First-principles data

When Ba₃ZrHf₂O₉ [P4/mmm, tetragonal] is calculated with DFT (PBEsol) (remark: doubtful), the harmonic mean of the directional hole effective masses is 1.158 mₑ.
We ran PET-OMat-S (machine-learned potential) on geversite (platinum diantimonide) and found that its volume is 23.4 A^3/atom. Experiment gives PtSb2 (Pa-3) a volume of 22.28 Å³/atom (diffraction).
We ran PBE+D3(BJ) on Al2GaNAs2 [P3m1] (on the lattice of Al2GaNP2) and found that its near-Fermi-level density of states (DOS, window half-width ≈ 0.2 eV) is 0.087 states/eV per atom.
We ran DFT (LDA) on rhombohedral LaAlO3 [R-3c] (remark: without LO-TO splitting) and found that its highest Γ-point phonon frequency is 778 cm-1.
When MnNiAg₂ [P4/mmm, tetragonal] is calculated with MACE-MPA-0 (machine-learned potential) (remark: without LO-TO splitting), the highest Γ-point phonon frequency is 192 cm-1.
When a sheet of GeSb2Te4 (+2% uniaxial strain along a shortest lattice vector, other dimensions held) is calculated with PBEsol+SOC, the VBM depth below vacuum is 4.99 eV.
We ran DFT (PBE) on Ta₃VSe₁₀ [Cm, monoclinic] and found that its volume is 29.3 A^3/atom.
When Ti2NbMoAl12 [P4/mmm] is calculated with DFT (PBEsol), the near-Fermi-level density of states (DOS, window half-width ≈ 0.4 eV) is 0.343 states/eV per atom.
We ran GFN1-xTB (tight binding) on AgCuCl2 [P3m1] (+3.6% biaxial strain in the (0001) plane) and found that its volume is 24.5 A^3/atom.
When AlB3N2As2 [P3m1] is calculated with SCAN (remark: doubtful: it includes the strain energy of another functional's geometry), the heat of formation is 0.17 eV per atom.
We ran DFT (PBE) on a two-dimensional crystal of GeSb₂SeTe₃ and found that its length of lattice vector a is 4.208 Å, its average nearest-neighbor distance is 2.955 Å and its thickness d from the bottommost to the topmost atom is 10.90 Å.
We ran r2SCAN+D3(BJ)-ATM on tin dioxide [I4̄2d, tetragonal] and found that its lowest ω_opt(Γ) (< 0 if imaginary) is 119.5 cm-1, its average high-frequency dielectric constant is 2.806, its static refractive index n(0) averaged over directions is 1.675 and its optical anisotropy Δn (ne − no) is -0.012. As measured, SnO2 (cassiterite (rutile), P42/mnm) has a size of the birefringence of 0.097 (at 589 nm). As measured, SnO2 (rutile, P42/mnm) has an electronic permittivity of 4 (directional average) and a refractive index of 2 (approximate).
When YAl4BN6 [P3m1] is calculated with DFT (LDA), the conduction-band effective mass is 1.57 mₑ.
When SnGeSiS6 [P2] is calculated with DFT (PBEsol), the calculated density is 2.544 g/cc, the average nearest-neighbor distance is 2.198 Å, the length of lattice vector a is 6.433 Å, the unit-cell parameter b is 7.250 Å, the c lattice constant is 6.556 Å and the cell angle beta (conventional cell) is 118.5 deg.
When a two-dimensional crystal of NbWTe₄ (isotropic in-plane strain of +3%) is calculated with DFT (PBE) (remark: without LO-TO splitting), the highest Γ-point phonon frequency is 239 cm-1.
We ran DFT (PBEsol) on Li₄BaSe₂I₂ [P4/mmm, tetragonal] and found that its θD from elastic constants is 175.4 K.
We ran DFT (PBEsol) on LiNi₃Cu₃Sn [Amm2, orthorhombic] (under biaxial strain of -1.6% in the (100) plane) and found that its near-Fermi-level density of states (DOS, window half-width ≈ 0.2 eV) is 0.466 states/eV per atom, its energy relative to the unstrained structure is 5.737 meV per atom and its mean in-plane stress σ∥ (positive = tensile) is -4.905 GPa.
When 4H-silicon carbide (uniaxially strained by -3% along [0001], zero transverse strain) is calculated with MEAM (force field), the energy relative to the unstrained structure is 17.08 meV per atom and the uniaxial stress (tension positive) is -17.35 GPa.
We ran PET-OMAD-S+D3(BJ) (machine-learned potential) on a two-dimensional crystal of platinum diselenide (+2% in-plane uniaxial strain perpendicular to the shortest lattice vector) and found that its energy relative to the unstrained structure is 2.430 meV per atom and its 2D uniaxial stress σ (positive in tension) is 1.015 N/m.
When Cs₂SnBr₃I₃ [Fmm2, orthorhombic] (sheared by +1.5% between the [001] and [010] axes) is calculated with MS2, the conduction-band effective mass is 0.29 mₑ.
When SnSi₅C₆ [P3m1, trigonal] is calculated with PBE0@PBE, the calculated direct band gap is 4.087 eV.
We ran DFT (PBE) on B₂AlAsSb₂ [P3m1, trigonal] and found that its harmonic mean of the directional hole effective masses is 0.237 mₑ.
We ran DFT (PBEsol) on Ba₂TiSnO₆ [I4/mmm, tetragonal] (fixed Sr₂TiSnO₆ cell) and found that its calculated bandgap is 3.28 eV.
We ran DFT (PBE) on SmMnC₄ [Pbam, orthorhombic] and found that its volume is 9.5 A^3/atom.